Calculated properties

Task: estimate the r²SCAN result for L12 AuPd3.
Answer: K_0 174 GPa

Task: estimate the B3LYP result for GaPO4 (C2221).
Answer: high-frequency relative permittivity 2.27, lowest optical phonon frequency ω_opt(Γ) 48 cm^-1 and maximum zone-center phonon frequency with LO-TO splitting 1214 cm^-1
Experimentally, GaPO4 (P3121) has an electronic permittivity of 2.57 (optical).

Task: estimate the Boltzmann equation in r2SCAN result for ordered Mg0.8Cd0.2Se (P3m1, #156).
Answer: max-to-min anisotropy ratio of the phonon thermal conductivity at 300 K from r²SCAN BTE calculations 2.62, lowest directional κ_L at 300 K (r2SCAN, phonon BTE) 4.17 W/m-K, average phonon linewidth-to-frequency ratio at 300 K from the Boltzmann transport equation with r2SCAN 1.08 % and r2SCAN direction-averaged lattice thermal conductivity κ_L at 300 K 8.7 W/m-K

Q: What does r²SCAN give for the (10-14) surface plane of NbHf2C (R-3m, #166)?
A: The surface energy is 1.69 J/m².

Task: estimate the r²SCAN result for HgAg2SiSe2S2 (C2, #5) (carriers: holes, per-atom: 0.05) (remark: the doped crystal may be unstable).
Answer: SC transition temperature (r2SCAN, hole-doped, 0.05 h⁺/atom) 3.5 K, anisotropic T_c at a doping of 0.05 holes per atom (r2SCAN) 4.0 K, r2SCAN electron-phonon coupling constant λ at a doping of 0.05 holes per atom 0.935 and logarithmic average phonon frequency ω_log at 0.05 holes per atom in r2SCAN 5.5 meV

Q: What does r²SCAN give for the (103) surface plane of Ga3ZnNd (I-4m2, #119)?
A: The surface energy is 0.86 J/m².

Task: estimate the r²SCAN result for Zr2GeN (P63/mmc, #194).
Answer: ρ 7.04 g/cm^3, energy relative to the most stable decomposition products 138 meV atom⁻¹, cohesion energy 6.29 eV/atom and Fermi-level density of states 0.39 per eV per atom

Task: estimate the r²SCAN result for C1b SnPtMn.
Answer: J_s 0.77 T, spin polarization ratio at the Fermi energy (absolute value) 26 % and energetic preference for ferromagnetism over the lowest-lying alternative ordering 8 meV per magnetic atom
Experiment gives it a saturation moment per atom of 1.17 μB (C1b).

Task: estimate the Meep, on r2SCAN with the gap of HSE06 result for rhombohedral barium titanium oxide.
Answer: WGP ER (λ = 193 nm) 22.0 dB and wire-grid polarizer transmittance at 193 nm 28 %

Q: What does r²SCAN give for LaPr3Ga4O12 (Pm)?
A: The K_0 is 181 GPa.

Q: What does r2SCAN+U give for Li4Ni3Ti3Sb2O16 (P1)?
A: The mean atomic volume is 10.4 A^3/atom.

Task: estimate the r²SCAN result for Ru3Ta (Pm-3m, #221).
Answer: K_0 300 GPa

Q: What does HSE give for AlInMgSe4 (I-4, #82)?
A: The computed E_g (direct) is 2.91 eV.

Task: estimate the HSE result for BiCs5O (Immm, #71).
Answer: minimum vertical separation between the two lowest conduction bands near the CBM (HSE06, up to 5 eV) 1.30 eV

Task: estimate the r2SCAN+rVV10 result for CdPb2Sb2 (R-3m).
Answer: ρ 8.63 g/cm^3, cohesion energy 2.53 eV/atom and Fermi-level density of states 0.53 per eV per atom

Q: What does GGA-PBEsol give for Al2CaSb2O7 (R-3, #148) (temperature: 300)?
A: The maximum directional κ_lat at T = 300 K from the phonon BTE with PBEsol force constants is 4.29 W/m-K, the average κ_L at 300 K without isotope scattering (PBEsol, phonon BTE) is 3.73 W/m-K, the relative contribution of four-phonon processes to the scattering of heat-carrying modes at 300 K, from the Boltzmann transport equation with the PBEsol functional is 16.8 %, the MFP above which phonons contribute half of κ_L at 300 K from the Boltzmann transport equation with PBEsol is 36.3 nm, the κ_L along a at 300 K (PBEsol, phonon BTE) is 4.29 W/m-K and the lattice thermal conductivity along the b axis at 300 K from the Boltzmann transport equation with PBEsol is 4.29 W/m-K.

Task: estimate the r²SCAN result for Ag2CaO4 (I41/a, #88).
Answer: magnetization M 0.00 μB/atom

Q: What does r2SCAN+rVV10 give for HgZnTeSe (R3m)?
A: The ΔE_f is -0.41 eV/atom.

Task: estimate the HSE result for tricalcium tungstate (Ca3WO6) (P21/c, #14).
Answer: computed E_g 4.72 eV
Experimentally, Ca3WO6 (P21/c) has a band gap of 3.6 eV (powder, diffuse reflectance).

Task: estimate the G0W0 from r2SCAN result for Al3AgY2 (R-3m, #166) (start: r²SCAN).
Answer: Z(E_F) from r2SCAN-based G0W0 0.71, G0W0 band narrowing at the Fermi level (r2SCAN starting point) 2 % and G0W0 occupied bandwidth (r2SCAN starting point) 9.01 eV

Q: What does perturbation theory (r2SCAN) give for NbSe2Br2 (P-1, #2)?
A: The ε_∞ (AMSET input) is 6.1.

Q: What does r²SCAN give for TiNiSi-type NiMnSi?
A: The ρ is 6.56 g/cm^3, the energy relative to the most stable decomposition products is -70 meV atom⁻¹, the cohesion energy is 4.71 eV/atom and the Fermi-level density of states is 0.24 per eV per atom.

Task: estimate the r2SCAN+U result for VY2O5 (C2/c, #15).
Answer: computed Kane energy E_P of the lowest direct interband transition 0.00 eV, computed absorption onset relative to the band gap 1.06 eV, birefringence (λ = 589 nm) 0.115 and RI at 589 nm 2.16

Q: What does r2SCAN+U give for W2Cu3O9 (Pnma, #62)?
A: The ΔE_f is -1.56 eV/atom.